According to DFT-PBE, TaN in P63/mmc, No. 194 (remark: without LO-TO splitting) has a highest phonon wavenumber at q = 0 (without LO–TO splitting) of 652 cm-1.
At the PBE+D3(BJ) level, BiSbSeTe2 in R3m (remark: without LO-TO splitting) shows a highest phonon wavenumber at q = 0 (without LO–TO splitting) of 170 cm-1.
At the MACE-MPA-0 (machine-learned potential) level, AgAlMn2O6 in P4/mmm, No. 123 (remark: without LO-TO splitting) shows a highest phonon wavenumber at q = 0 (without LO–TO splitting) of 678 cm-1.
According to MACE-MPA-0 (machine-learned potential), inverse Heusler Mn2CoAl (+0.8% (001) biaxial strain) (remark: without LO-TO splitting) has a highest phonon wavenumber at q = 0 (without LO–TO splitting) of 274 cm-1.
According to DFT-PBE, ilmenite-type MgGeO3 in R-3 (remark: without LO-TO splitting) has a highest phonon wavenumber at q = 0 (without LO–TO splitting) of 666 cm-1. Experiment gives it a highest zone-centre phonon of 719 cm⁻¹ (powder, 293 K, Raman spectroscopy).
At the DFT (LDA) level, RePtS4 in P2/m (remark: without LO-TO splitting) shows a highest phonon wavenumber at q = 0 (without LO–TO splitting) of 389 cm-1.
According to DFT-PBE, ordered CaZr0.5Ti0.5O3 in P4/mmm, No. 123 (remark: without LO-TO splitting) has a highest phonon wavenumber at q = 0 (without LO–TO splitting) of 792 cm-1.
According to DFT (r2SCAN), SnSi2Ge3 in Imm2, No. 44 (remark: without LO-TO splitting) has a highest phonon wavenumber at q = 0 (without LO–TO splitting) of 405 cm-1.
At the DFT-PBE level, rock-salt LiI (at a pressure of 3 GPa) (remark: without LO-TO splitting) shows a highest phonon wavenumber at q = 0 (without LO–TO splitting) of 191 cm-1. Measurements on LiI (Fm-3m) find a highest zone-centre phonon of 144 cm⁻¹ (film, far-infrared transmission).
According to SevenNet-0 (machine-learned potential), InGa4N5 in R3m (remark: without LO-TO splitting) has a highest phonon wavenumber at q = 0 (without LO–TO splitting) of 663 cm-1.
According to MACE-MPA-0 (machine-learned potential), Sn2Sb2O7 in P21/c, No. 14 (remark: without LO-TO splitting) has a highest phonon wavenumber at q = 0 (without LO–TO splitting) of 801 cm-1.
According to PET-OMat-S (machine-learned potential), ordered Ta0.2Nb0.8N in Amm2, No. 38 (remark: without LO-TO splitting) has a highest phonon wavenumber at q = 0 (without LO–TO splitting) of 569 cm-1.
According to SevenNet-0 (machine-learned potential), hexagonal GaN (at a pressure of 5 GPa) (remark: without LO-TO splitting) has a highest phonon wavenumber at q = 0 (without LO–TO splitting) of 645 cm-1. Measurements on GaN (P63mc) at ambient pressure find a highest zone-centre phonon of 692 cm⁻¹ (300 K, inelastic x-ray scattering).
According to DFT-PBE, WC-type NbN in P-6m2, No. 187 ((10-10) in-plane biaxial strain of -3.6%, no out-of-plane cell relaxation) (remark: without LO-TO splitting) has a highest phonon wavenumber at q = 0 (without LO–TO splitting) of 623 cm-1.
According to DFT-PBE, ordered LiZn0.5Cd0.5P in P-4m2, No. 115 (uniaxial [100] strain of -2%) (remark: without LO-TO splitting) has a highest phonon wavenumber at q = 0 (without LO–TO splitting) of 372 cm-1.
At the MACE-MPA-0 (machine-learned potential) level, Y2Sc5N7 in Immm, No. 71 (remark: without LO-TO splitting) shows a highest phonon wavenumber at q = 0 (without LO–TO splitting) of 608 cm-1.
At the PBEsol+D3 level, ordered Cd0.5Mg0.5Te in P3m1, No. 156 (remark: without LO-TO splitting) shows a highest phonon wavenumber at q = 0 (without LO–TO splitting) of 265 cm-1.
At the DFT-PBEsol level, ordered Si0.5Ge0.5 in Pmma, No. 51 (uniaxially strained by -2.4% along [001], zero transverse strain) (remark: without LO-TO splitting) shows a highest phonon wavenumber at q = 0 (without LO–TO splitting) of 495 cm-1. Experimentally, Si0.5Ge0.5 (diamond-type random alloy, Fd-3m) has a highest zone-centre phonon of 490 cm⁻¹ (film, 300 K, Raman scattering).
At the MACE-MPA-0 (machine-learned potential) level, La2RuNiO6 in P4/mmm, No. 123 (remark: without LO-TO splitting) shows a highest phonon wavenumber at q = 0 (without LO–TO splitting) of 653 cm-1.
At the PET-OMat-S (machine-learned potential) level, Zr2TiNiSi4 in Pm, No. 6 (remark: without LO-TO splitting) shows a highest phonon wavenumber at q = 0 (without LO–TO splitting) of 414 cm-1.
According to DFT-PBEsol, Pb3SSeTe in P3m1 (remark: without LO-TO splitting) has a highest phonon wavenumber at q = 0 (without LO–TO splitting) of 189 cm-1.
At the PET-OMat-S (machine-learned potential) level, TiMoGe in P-62m (remark: without LO-TO splitting) shows a highest phonon wavenumber at q = 0 (without LO–TO splitting) of 301 cm-1.
According to PET-OMAD-S (machine-learned potential), LiZnSb in P4/nmm (remark: without LO-TO splitting) has a highest phonon wavenumber at q = 0 (without LO–TO splitting) of 262 cm-1.
At the MACE-MPA-0 (machine-learned potential) level, Cu2InScO4 in P-3m1 (remark: without LO-TO splitting) shows a highest phonon wavenumber at q = 0 (without LO–TO splitting) of 679 cm-1.